cubic Ni (space group Fm-3m) was studied in PBE, where its atomic volume equals 10.9 A^3/atom. Measurements on it find a volume of 10.94 Å³/atom (diffraction).

monoclinic Mn$_2$IrCo (space group C2/m) (at 5 GPa) was studied in PET-OMat-S (machine-learned potential) (remark: not the ground state), where its atomic volume equals 11.4 A^3/atom.

trigonal In$_2$Ga$_2$P$_3$Sb (space group P3m1) was studied in rev-vdW-DF2, where its atomic volume equals 25.4 A^3/atom.

Within PET-MAD-S 1.6 (machine-learned potential), monoclinic Sn$_5$GeSi$_{10}$ (space group P2) is found to have an atomic volume of 24.5 A^3/atom.

beta-Zn$_2$V$_2$O$_7$ (space group C2/m) (uniaxially strained by -1.2% along [100]) was studied in PBEsol, where its atomic volume equals 12.0 A^3/atom. In experiments on unstrained Zn2V2O7 (C2/m), the volume is 12.71 Å³/atom (diffraction).

Within PBEsol, fcc Co is found to have an atomic volume of 10.4 A^3/atom. Measurements on it find a volume of 11.17 Å³/atom (diffraction).

Within PET-OMat-S+D3(BJ) (machine-learned potential), trigonal HgZn$_3$Se$_4$ (space group P3m1) is found to have an atomic volume of 24.3 A^3/atom.

tetragonal Na$_2$Zn$_2$SiSe (space group P4mm) ((001)-plane biaxial strain: +3%) was studied in PBEsol, where its atomic volume equals 21.2 A^3/atom.